Calculated properties

crystal & space group & system & theory & remark & result & measured \\
\hline
LaIr2Al2 & P4/nmm, tetragonal & (100) surface plane, 10.7 Å film & HSE06 & doubtful & density of states within about 0.2 eV of the Fermi level 0.475 states/eV per atom & - \\
CoPd & P3m1 & - & LDA (VWN) & - & density of states within about 0.4 eV of the Fermi level 1.107 states/eV per atom; spin polarisation near the Fermi level -45.02 %; largest spin moment on one atom 1.836 μB & Co0.5Pd0.5 (alloy, Fm-3m): ordered moment = 1.97 μB (for Co, magnetic diffuse neutron scattering) \\
CrCo5As & P4/mmm, tetragonal & neutral Cr(As) defect, 28-atom cell & PBEsol & - & mean outward shift of the defect site's first shell of neighbours -0.031 Å; largest shift of a host atom 0.036 Å & - \\
ScTa4Fe5 & P4/mmm, tetragonal & (110) surface plane, 8.6 Å film & r2SCAN & - & net moment 0.51 μB per atom & - \\
NbMn8Ru3 & P3m1, trigonal & neutral Mn(Ru) defect (next to 12 Mn, 1 Nb and 3 Ru), 36-atom cell & r²SCAN+rVV10 & doubtful: the cells may be in different spin or electronic states, so their differences needn't come from the stated change & net spin moment of the cell 17.79 μB & - \\
CrAs2 & C2/m, monoclinic & (100) surface plane, 3.8 Å film & PBEsol & - & mean distance to the nearest neighbour 2.440 Å; distance between the film's outermost nuclei 2.308 Å; shortest distance between two atoms 2.435 Å & - \\
Pt4Ni5 & C2/m & - & EAM (force field) & without LO-TO splitting & top optical phonon 243 cm⁻¹ & - \\
Ag2CuTiS4 & I-42m, tetragonal & neutral V(Ag) defect, 40-atom cell, from the pure elements & HSE06 & doubtful: it includes the strain energy of another functional's geometry & defect formation energy 1.61 eV & - \\
CsTlTe & P3m1 & (11-20) surface, 7.5 Å film & HISS+SOC & - & computed band gap 1.55 eV & - \\
omega-phase Ti & - & Pb(Ti) defect (14-fold site), 1 in 36 & LDA & doubtful: it includes the strain energy of another functional's geometry & substitution energy -0.37 eV & - \\
Ti4AlGeN2 & P-6m2, hexagonal & (11-20) surface plane, 7.4 Å film & HSE06 & doubtful: it includes the strain energy of another functional's geometry & surface energy 2.17 J/m² & - \\
CaZn2AlSi & - & (100)-oriented film, about 12 Å thick ({100} on the underlying tetragonal axes) & HSEsol+SOC & - & work function 4.04 eV & - \\